First-principles data

| crystal | symmetry | case | functional | remark | result | observed |
|---|---|---|---|---|---|---|
| As$_{3}$CsSn$_{4}$ | P4/mmm, No. 123 | - | r²SCAN | doubtful: it includes the strain energy of another functional's geometry | energy of formation 0.00 eV per atom | - |
| SnGe2Si3N8 | Pm | - | PBE+D3(BJ) | - | hole mass (harmonic mean over directions) 1.873 m_e | - |
| ordered Zr$_{0.25}$Ti$_{0.75}$O$_{2}$ | Cm, No. 8 | uniaxial strain ∥ [100]: +3% | r²SCAN+rVV10 | - | theoretical band gap 2.78 eV | - |
| Ag$_{2}$Se (silver selenide) | Pn$\bar{3}$m, No. 224 | under 1 GPa pressure | GLLB-SC | - | theoretical smallest direct gap 3.001 eV | Ag2Se (P212121) at ambient pressure: band gap 0.07 eV (approximate) |
| MoO$_{9}$W$_{2}$ | Cmmm, No. 65 | -2.25% (001) biaxial strain | r²SCAN | - | volume 14.4 Å³ per atom | - |
| Al2Ga2SiO8 | C2/m | - | PBEsol | - | lattice constant a 12.00 Å; lattice constant b 2.894 Å; lattice constant c 9.187 Å; density 4.491 g/cm³; mean distance to the nearest neighbour 1.816 Å; β of the conventional cell 125.9 ° | - |
| HfWO5 | Pc | - | PET-MAD-S 1.6 (machine-learned potential) | - | volume 13.7 Å³ per atom | - |
| SSeTi | P$\bar{6}$m2, No. 187 | - | optB88-vdW | - | volume 21.0 Å³ per atom | - |
| C$_{4}$HfMoTa$_{2}$ | R3m, No. 160 | uniaxial strain ∥ [1$\bar{1}$00]: +1.5% | r²SCAN | - | lattice constant a 3.200 Å; lattice constant c 30.90 Å; density 12.56 g/cm³; mean distance to the nearest neighbour 2.228 Å; shortest distance from Hf to its first shell of neighbours 2.269 Å; longest distance from Hf to its first shell of neighbours 2.305 Å | - |
| cubic cesium tin iodide | - | -2.4% (111) biaxial strain | PBE | - | volume 49.2 Å³ per atom | unstrained CsSnI3 (Pnma): volume 43.59 Å³/atom (300 K, diffraction) |
| SnSi3O8 | Cmmm | -1.2% uniaxial strain along [100] | PET-MAD-S 1.6 (machine-learned potential) | - | energy relative to the unstrained cell 2.028 meV/atom; uniaxial stress, positive in tension -6.189 GPa | - |
| Hg2Ga2Se3Te | P3m1 | - | PBE+D3(BJ) | - | theoretical band gap 0.00 eV | - |
| CdHgS$_{3}$Zn | P3m1, No. 156 | - | Stillinger-Weber (force field) | - | bulk modulus 77 GPa | - |
| NbO$_{2}$ (niobium dioxide) | C2/m, No. 12 | (001)-plane biaxial strain: +2.25%, cell clamped out of plane | WC | - | energy relative to the unstrained cell 19.02 meV/atom; mean in-plane stress, positive in tension 9.601 GPa | - |
| O$_{6}$RuTiV$_{2}$ | R3, No. 146 | -0.5% (0001) biaxial strain | PBEsol | - | density of states within about 0.2 eV of the Fermi level 0.482 states/eV per atom; spin polarisation near the Fermi level 66.52 %; largest spin moment on one atom 1.665 μB; energy relative to the unstrained cell 0.398 meV/atom; mean in-plane stress, positive in tension -1.097 GPa | - |
| NbSe$_{2}$Te$_{2}$W | P3m1, No. 156 | (0001)-plane biaxial strain: -3%, cell clamped out of plane | PBE+D3(BJ) | - | mean distance to the nearest neighbour 2.609 Å; shortest distance from Nb to its first shell of neighbours 2.558 Å; longest distance from Nb to its first shell of neighbours 2.762 Å | - |
| AsGa$_{2}$N | P3m1, No. 156 | +0.5% (10$\bar{1}$0) biaxial strain | PBE+D3 | - | density of states within about 0.2 eV of the Fermi level 0.148 states/eV per atom; energy relative to the unstrained cell 0.493 meV/atom; mean in-plane stress, positive in tension 0.833 GPa | - |
| ordered Ga$_{0.25}$Al$_{0.75}$As | P2/m, No. 10 | +1% (100) biaxial strain | SevenNet-l3i5 (machine-learned potential) | - | volume 19.1 Å³ per atom | - |
| GeN$_{4}$PbSi | Pm, No. 6 | - | PBEsol | doubtful | hole mass (harmonic mean over directions) 1.590 m_e | - |
| AuLa | Pm$\bar{3}$m, No. 221 | - | PET-OMAD-S (machine-learned potential) | - | energy of formation -0.85 eV per atom | - |
| ordered HgSe$_{0.5}$Te$_{0.5}$ | R$\bar{3}$m, No. 166 | under 1 GPa pressure | PET-OMat-S (machine-learned potential) | - | volume 26.3 Å³ per atom | - |
| AlNbAs2I2 | P2/m | - | r²SCAN+D3(BJ) | - | density of states within about 0.2 eV of the Fermi level 0.537 states/eV per atom | - |
| CSi$_{7}$ | Amm2, No. 38 | uniaxial strain ∥ [010]: -1% | GFN1-xTB (tight binding) | - | volume 19.0 Å³ per atom | - |
| AuPdSnBi | P3m1 | - | PBE | - | volume 23.5 Å³ per atom | - |